Calculations on GeSi3 (P-4m2) with GGA-PBEsol yield a Voigt–Reuss–Hill shear modulus of 59.30 GPa, a VRH-averaged elastic modulus E of 145.1 GPa, a second-order elastic constant C11 of 174.9 GPa, a second-order elastic constant C12 of 30.77 GPa and a second-order elastic constant C13 of 57.68 GPa.
With HSE, we obtain for cubic perovskite lead(II) zirconate a computed electronic band gap of 3.5 eV.
Calculations on Ti3Al5 (Pmmm, No. 47) with GGA-PBE yield an electronic density of states near the Fermi level (within about 0.2 eV) of 0.582 states/eV per atom.
When KNbO3 (P4mm) is measured, the volume is 12.98 Å³/atom (diffraction). Calculations on tetragonal potassium metaniobate with GGA-PBEsol yield an average volume per atom of 13 Å^3/atom.
With r2SCAN+D4, we obtain for Al4P3As (R3m, No. 160) a hole effective mass m_h* harmonically averaged over directions of 0.420 mₑ.
With GGA-PBE, we obtain for InGa2Al3P6 (Pm, No. 6) ((010)-plane biaxial strain: +1.5%, cell clamped out of plane) a hole effective mass m_h* harmonically averaged over directions of 0.307 mₑ.
With SCAN, we obtain for PdPt5Ge3 (Amm2) an electronic density of states near the Fermi level (within about 0.2 eV) of 0.216 states/eV per atom.
Calculations on TlLaTa2O7 (P4/mmm) with HSE06@PBE yield a computed electronic band gap of 3.8 eV.
Calculations on Zn5Ga (P-6m2, No. 187) (uniaxial strain ∥ [1-100]: -4.5%) with r²SCAN yield a computed electronic band gap of 0.0 eV.
Calculations on Pb2ZrHfO6 (Pmm2, No. 25) (uniaxial strain ∥ [001]: +0.8%) with GGA-PBE yield a ΔE vs. the undeformed cell of 0.237 meV per atom and a uniaxial stress (tension positive) of 0.801 GPa.
With GGA-PBE, we obtain for PbSi5C3Ge3 (P3m1, No. 156) an electronic density of states near the Fermi level (within about 0.4 eV) of 0.127 states/eV per atom.
With MACE-MPA-0 (machine-learned potential), we obtain for δ2-molybdenum mononitride (applied [0001]–[11-20] shear of +3%) a ΔE vs. the undeformed cell of 5.466 meV per atom and a shear component of the stress tensor of 5.844 GPa.